When CoCr(BO3)2 (R-3) is calculated with r²SCAN+U, the volume per atom is 8.3 Å3/atom.

When Cd₂Fe₂Mn₃S₈ (Cm, monoclinic) is calculated with r²SCAN+rVV10, the volume per atom is 21.9 Å3/atom.

When Co₂KS₂ (I4/mmm, tetragonal) is calculated with DFT-r2SCAN, the volume per atom is 18.4 Å3/atom.

We ran DFT-r2SCAN on Fe₄Li₃Se₄ (Cmm2, orthorhombic) and found that its volume per atom is 17.8 Å3/atom.

When LiN₃Zr₂ (R3̄m, rhombohedral) is calculated with DFT-r2SCAN, the volume per atom is 11.5 Å3/atom.

When HfIrAl (P-62m) is calculated with DFT-r2SCAN, the volume per atom is 17.0 Å3/atom.

When FeO₆Sb₂ (P3̄1m, trigonal) is calculated with r²SCAN+U, the volume per atom is 11.9 Å3/atom.

We ran DFT-PBE on Br₆Cr₂Cs₃I₃ (R3m, rhombohedral) and found that its volume per atom is 39.4 Å3/atom.

When La₂MnNiO₆ (P2₁/c, monoclinic) is calculated with B3LYP, the volume per atom is 12.0 Å3/atom.

When CaInMg (Pnma, orthorhombic) is calculated with DFT-PBE, the volume per atom is 27.9 Å3/atom.

When FeLiS₂ (Cm, monoclinic) is calculated with DFT-r2SCAN, the volume per atom is 19.8 Å3/atom.

When Ba2Hf3O8 (I-4m2) is calculated with r²SCANh, the volume per atom is 14.3 Å3/atom.

We ran r²SCAN+D4 on Cl₆H₂NSi (P1, triclinic) and found that its volume per atom is 23.5 Å3/atom.

We ran DFT-PBE on Cs2PtAs2 (Cmcm) and found that its volume per atom is 34.3 Å3/atom.

We ran r²SCAN+U on Co2FeSb3O12 (P21212) and found that its volume per atom is 10.8 Å3/atom.

When H₆IrNaRb₂ (Fm3̄m, cubic) is calculated with r²SCAN+rVV10, the volume per atom is 14.0 Å3/atom.

When CoLu₂O₆Rh (P2₁/c, monoclinic) is calculated with DFT-HSE06, the volume per atom is 10.5 Å3/atom.

We ran r²SCAN+U on Fe₂GeMn₃O₈ (R3m, rhombohedral) and found that its volume per atom is 11.1 Å3/atom.

We ran DFT-r2SCAN on F₈HgSc₂ (C2/m, monoclinic) and found that its volume per atom is 11.2 Å3/atom.

When YNi2B2C (I4/mmm) is calculated with DFT-r2SCAN, the volume per atom is 10.7 Å3/atom.

When GdInNi₄ (F4̄3m, cubic) is calculated with DFT-r2SCAN, the volume per atom is 14.4 Å3/atom.

We ran DFT-r2SCAN on NOTa (P2₁/m, monoclinic) and found that its volume per atom is 10.8 Å3/atom. In the lab, NOTa (P21/c) shows a volume of 10.76 Å³/atom (diffraction).

We ran HSEsol on KYCd2Te4 (C2/m) and found that its volume per atom is 35.3 Å3/atom.

When CoSn (P6/mmm, hexagonal) is calculated with DFT-r2SCAN, the volume per atom is 16.7 Å3/atom.